Simulation summary

[r²SCAN] BeCd₂Te₄Zn [I-42m]: enthalpy of formation = -0.51 eV/atom
[r²SCAN] Zr6In4C3H2 [R3m]: total magnetic moment per atom = 0.00 μ_B/atom
[r2SCAN+rVV10] FNdO₆Ta₂ [Imma]: B_0 = 152 GPa
[r2SCAN+U] Cu2MoO4 [I41/amd]: enthalpy of formation = -1.27 eV/atom
[r²SCAN] C₂Hf₂Ti [C2/m]: total magnetic moment per atom = 0.00 μ_B/atom
[r²SCAN] D019 Ir₃W: enthalpy of formation = -0.37 eV/atom
[r²SCAN] Ni₂SbSn(11-22) surface [P-6m2]: r2SCAN molecular adsorption energy of H₂ = -0.26 eV
[r²SCAN] Nb₃O₂₀Ru₇ [P2₁/m]: B_0 = 236 GPa
[r²SCAN] X2-Lu2SiO5 [C2/c]: volume = 12.9 Å³ per atom [experimental value: volume = 12.84 Å³/atom (293 K, diffraction)]
[r2SCAN+rVV10] Ac2O3 [Pnma], (001) surface: surface formation energy = 1.08 J/m²
[DD-RSH-CAM] F₆K₈SiTe₃ [Pm-3m]: calculated electronic band gap from the dielectric-dependent range-separated hybrid DD-RSH-CAM = 4.71 eV
[r2SCAN+rVV10] Cu2NS4 [C2/m], (100) surface: work function φ = 4.15 eV